Simulation summary

Crystal & Symmetry & Case & Functional & Result & experiment \\
\hline
LiCoSe2 & R-3m & - & PBEsol & C$_{33}$ 69.56 GPa; C$_{44}$ 22.56 GPa; ν (Hill average) 0.276; polycrystalline P-wave velocity 4.359 km s⁻¹; isotropic aggregate V$_{S}$ 2.426 km s⁻¹; θ$_{D}$^el 316.8 K & - \\
KInS2 & R-3m & - & PBEsol & C$_{33}$ 79.58 GPa; C$_{44}$ 25.58 GPa; ν (Hill average) 0.274; polycrystalline P-wave velocity 4.640 km s⁻¹; isotropic aggregate V$_{S}$ 2.588 km s⁻¹; θ$_{D}$^el 299.4 K & - \\
PbCN2 & R-3m & - & PBEsol & C$_{33}$ 150.0 GPa; C$_{44}$ 15.55 GPa; ν (Hill average) 0.367; polycrystalline P-wave velocity 3.840 km s⁻¹; isotropic aggregate V$_{S}$ 1.757 km s⁻¹; θ$_{D}$^el 229.3 K & - \\
barium hexafluorotitanate (BaTiF$_{6}$) & R$\bar{3}$m & - & r²SCAN & C$_{33}$ 121.0 GPa; C$_{44}$ 18.36 GPa; ν (Hill average) 0.298; polycrystalline P-wave velocity 4.694 km s⁻¹; isotropic aggregate V$_{S}$ 2.516 km s⁻¹; θ$_{D}$^el 345.0 K & - \\
defect chalcopyrite Al$_{2}$HgS$_{4}$ & - & - & PBEsol & C$_{33}$ 59.72 GPa; C$_{44}$ 32.58 GPa; ν (Hill average) 0.268; polycrystalline P-wave velocity 4.155 km s⁻¹; isotropic aggregate V$_{S}$ 2.341 km s⁻¹; θ$_{D}$^el 276.2 K & - \\
NbTi$_{3}$N$_{4}$ & P4/mmm & - & PBEsol & C$_{33}$ 683.5 GPa; C$_{44}$ 147.0 GPa; ν (Hill average) 0.250; polycrystalline P-wave velocity 9.392 km s⁻¹; isotropic aggregate V$_{S}$ 5.421 km s⁻¹; θ$_{D}$^el 842.1 K & - \\
CuAu-ordered GaAlN2 & P-4m2 & +1% biaxial strain in the (001) plane & PBEsol & C$_{33}$ 254.6 GPa; C$_{44}$ 161.8 GPa; E(ε) − E(0) 1.547 meV/atom; ν (Hill average) 0.255; polycrystalline P-wave velocity 8.457 km s⁻¹; isotropic aggregate V$_{S}$ 4.853 km s⁻¹ & - \\
CuBe & R$\bar{3}$m & - & PBEsol & C$_{33}$ 333.6 GPa; C$_{44}$ 65.89 GPa; ν (Hill average) 0.290; polycrystalline P-wave velocity 6.348 km s⁻¹; isotropic aggregate V$_{S}$ 3.452 km s⁻¹; θ$_{D}$^el 541.8 K & - \\
θ-CuAl$_{2}$ & I4/mcm & - & PBEsol & C$_{33}$ 194.7 GPa; C$_{44}$ 28.70 GPa; ν (Hill average) 0.324; polycrystalline P-wave velocity 6.090 km s⁻¹; isotropic aggregate V$_{S}$ 3.109 km s⁻¹; θ$_{D}$^el 425.5 K & Poisson's ratio = 0.34 (4.2 K, ultrasonic pulse-echo), Debye temperature = 402 K (single crystal, from elastic constants, pulse-echo-overlap elastic constants at 4.2 K) \\
WTa$_{2}$N$_{3}$ & P$\bar{6}$ & - & PBEsol & C$_{33}$ 626.9 GPa; C$_{44}$ 163.6 GPa; ħω_p (directional average) 4.417 eV; basal-plane Drude plasma energy ħω_p 4.577 eV; Drude plasma energy ħω_p along the c axis 4.078 eV; product of resistivity and electron mean free path, averaged over directions 12.73 10⁻¹⁶ Ω m² & - \\
Ga2AlAs2Sb & I-4m2 & - & PBEsol & C$_{33}$ 95.08 GPa; C$_{44}$ 46.40 GPa; ν (Hill average) 0.256; calculated Vickers hardness (empirical relation) 5.558 GPa; polycrystalline P-wave velocity 4.779 km s⁻¹; isotropic aggregate V$_{S}$ 2.736 km s⁻¹ & - \\
ordered In$_{0.5}$Ga$_{0.5}$N & R$\bar{3}$m & - & PBEsol & C$_{33}$ 415.8 GPa; C$_{44}$ 108.6 GPa; ν (Hill average) 0.295; polycrystalline P-wave velocity 6.381 km s⁻¹; isotropic aggregate V$_{S}$ 3.439 km s⁻¹; θ$_{D}$^el 514.9 K & - \\
AlScYN$_{3}$ & P3m1 & -2% isotropic strain within the (0001) plane & PBEsol & C$_{33}$ 479.6 GPa; C$_{44}$ 133.6 GPa; E(ε) − E(0) 13.74 meV/atom; average in-plane stress (tensile positive) -9.859 GPa; ν (Hill average) 0.248; polycrystalline P-wave velocity 8.971 km s⁻¹ & - \\
GeSi3 & P3m1 & - & PBEsol & C$_{33}$ 200.9 GPa; C$_{44}$ 46.10 GPa; ν (Hill average) 0.226; calculated Vickers hardness (empirical relation) 8.871 GPa; polycrystalline P-wave velocity 7.247 km s⁻¹; isotropic aggregate V$_{S}$ 4.312 km s⁻¹ & - \\
Ti$_{2}$Ni$_{3}$S$_{2}$ & R$\bar{3}$m & - & PBEsol & C$_{33}$ 287.2 GPa; C$_{44}$ 67.70 GPa; ν (Hill average) 0.322; polycrystalline P-wave velocity 6.128 km s⁻¹; isotropic aggregate V$_{S}$ 3.141 km s⁻¹; θ$_{D}$^el 445.2 K & - \\
AlB2-type hafnium diboride & P6/mmm & P = 10 GPa & PBEsol & C$_{33}$ 534.3 GPa; C$_{44}$ 307.8 GPa; ν (Hill average) 0.148; polycrystalline P-wave velocity 7.571 km s⁻¹; isotropic aggregate V$_{S}$ 4.867 km s⁻¹; θ$_{D}$^el 753.5 K & HfB2 (AlB2 type, P6/mmm) at ambient pressure: Poisson's ratio = 0.12; HfB2 (P6/mmm) at ambient pressure: Debye temperature = 499 K (calorimetric, low temperature, acoustic modes only convention, low-temperature heat capacity) \\
B4 zinc oxide & - & - & PBEsol & C$_{33}$ 215.9 GPa; C$_{44}$ 36.05 GPa; ν (Hill average) 0.372; polycrystalline P-wave velocity 5.922 km s⁻¹; isotropic aggregate V$_{S}$ 2.675 km s⁻¹; θ$_{D}$^el 393.8 K & C33 = 211 GPa, C44 = 44.1 GPa (zincite, single crystal, 298 K), Poisson's ratio = 0.358 (hexagonal, polycrystal, 293 K), longitudinal speed of sound = 6.4 km/s (300 K), transverse speed of sound = 3 km/s, Debye temperature = 400 K (wurtzite, 300 K) \\
PdMgF6 & R-3 & - & PBEsol & C$_{33}$ 90.45 GPa; C$_{44}$ 49.18 GPa; ν (Hill average) 0.173; polycrystalline P-wave velocity 4.223 km s⁻¹; isotropic aggregate V$_{S}$ 2.657 km s⁻¹; θ$_{D}$^el 379.5 K & - \\
cadmium zirconate (CdZrO$_{3}$) & R$\bar{3}$ & - & LDA & C$_{33}$ 182.2 GPa; C$_{44}$ 37.34 GPa; ν (Hill average) 0.365; polycrystalline P-wave velocity 5.898 km s⁻¹; isotropic aggregate V$_{S}$ 2.720 km s⁻¹; θ$_{D}$^el 390.6 K & - \\
Zn$_{2}$CdS$_{2}$Se & I$\bar{4}$m2 & - & LDA & C$_{33}$ 99.35 GPa; C$_{44}$ 38.17 GPa; ν (Hill average) 0.333; polycrystalline P-wave velocity 4.713 km s⁻¹; isotropic aggregate V$_{S}$ 2.361 km s⁻¹; θ$_{D}$^el 283.4 K & - \\
CaRh2P2 & I4/mmm & - & PBEsol & C$_{33}$ 260.1 GPa; C$_{44}$ 79.87 GPa; ν (Hill average) 0.275; polycrystalline P-wave velocity 6.210 km s⁻¹; isotropic aggregate V$_{S}$ 3.460 km s⁻¹; θ$_{D}$^el 462.0 K & - \\
Hf2TaC3 & P-3m1 & - & PBEsol & C$_{33}$ 539.4 GPa; C$_{44}$ 234.2 GPa; ν (Hill average) 0.199; polycrystalline P-wave velocity 6.500 km s⁻¹; isotropic aggregate V$_{S}$ 3.983 km s⁻¹; θ$_{D}$^el 575.9 K & - \\
ε-titanium hydride & - & - & PBEsol & C$_{33}$ 169.6 GPa; C$_{44}$ 21.29 GPa; ν (Hill average) 0.419; polycrystalline P-wave velocity 6.829 km s⁻¹; isotropic aggregate V$_{S}$ 2.552 km s⁻¹; θ$_{D}$^el 451.7 K & - \\
zircon-type LuVO4 & I41/amd & at 9 GPa & PBEsol & C$_{33}$ 369.8 GPa; C$_{44}$ 48.72 GPa; ν (Hill average) 0.363; polycrystalline P-wave velocity 6.323 km s⁻¹; isotropic aggregate V$_{S}$ 2.933 km s⁻¹; θ$_{D}$^el 429.2 K & - \\
Zr2TaNbN4 & P-6m2 & - & PBEsol & C$_{33}$ 598.7 GPa; C$_{44}$ 147.0 GPa; ν (Hill average) 0.262; polycrystalline P-wave velocity 7.441 km s⁻¹; isotropic aggregate V$_{S}$ 4.224 km s⁻¹; θ$_{D}$^el 628.0 K & - \\
RbScS2 & R-3m & - & PBEsol & C$_{33}$ 103.9 GPa; C$_{44}$ 32.99 GPa; ν (Hill average) 0.242; polycrystalline P-wave velocity 5.268 km s⁻¹; isotropic aggregate V$_{S}$ 3.073 km s⁻¹; θ$_{D}$^el 354.5 K & - \\
Ti2WRu3 & P4/mmm & - & PBEsol & C$_{33}$ 389.0 GPa; C$_{44}$ 114.2 GPa; ħω_p (directional average) 4.885 eV; basal-plane Drude plasma energy ħω_p 5.266 eV; Drude plasma energy ħω_p along the c axis 4.015 eV; product of resistivity and electron mean free path, averaged over directions 9.888 10⁻¹⁶ Ω m² & - \\
ordered Hf$_{0.5}$Zr$_{0.5}$N & P4/nmm & - & PBEsol & C$_{33}$ 606.8 GPa; C$_{44}$ 126.6 GPa; ν (Hill average) 0.250; polycrystalline P-wave velocity 6.836 km s⁻¹; isotropic aggregate V$_{S}$ 3.948 km s⁻¹; θ$_{D}$^el 576.4 K & - \\
wurtzite aluminum nitride & P6$_{3}$mc & - & LDA & C$_{33}$ 370.6 GPa; C$_{44}$ 115.6 GPa; ν (Hill average) 0.255; polycrystalline P-wave velocity 10.65 km s⁻¹; isotropic aggregate V$_{S}$ 6.114 km s⁻¹; θ$_{D}$^el 930.1 K & C33 = 395 GPa (hexagonal, single crystal, 298 K), C44 = 118 GPa (hexagonal, single crystal, 298 K), Poisson's ratio = 0.25 (ceramic, 298 K), longitudinal speed of sound = 10.72 km/s (ceramic, hot pressed, 1% porosity), transverse speed of sound = 6.396 km/s (single crystal, average of measured single-crystal elastic constants), Debye temperature = 950 K (wurtzite, 0 K, calorimetric) \\
TlInS2-II & R-3m & - & PBEsol & C$_{33}$ 83.72 GPa; C$_{44}$ 27.03 GPa; ν (Hill average) 0.302; polycrystalline P-wave velocity 3.619 km s⁻¹; isotropic aggregate V$_{S}$ 1.929 km s⁻¹; θ$_{D}$^el 224.2 K & - \\
hcp Hf & P63/mmc & - & PBEsol & C$_{33}$ 205.7 GPa; C$_{44}$ 51.33 GPa; ν (Hill average) 0.292; polycrystalline P-wave velocity 3.707 km s⁻¹; isotropic aggregate V$_{S}$ 2.010 km s⁻¹; θ$_{D}$^el 240.0 K & C33 = 196.9 GPa (single crystal, 300 K), C44 = 55.7 GPa (hcp, 298 K), Poisson's ratio = 0.289 (hcp), longitudinal speed of sound = 3840 m/s (polycrystal), transverse speed of sound = 2000 m/s (hcp), Debye temperature = 256 K (hcp (α), 0 K) \\
dichromium boride (Cr$_{2}$B) & I4/mcm & - & PBEsol & C$_{33}$ 528.0 GPa; C$_{44}$ 221.9 GPa; ν (Hill average) 0.238; polycrystalline P-wave velocity 9.139 km s⁻¹; isotropic aggregate V$_{S}$ 5.356 km s⁻¹; θ$_{D}$^el 846.3 K & Cr2B (Cr2B intermetallic, Fddd): Debye temperature = 804 K (calorimetric, heat capacity) \\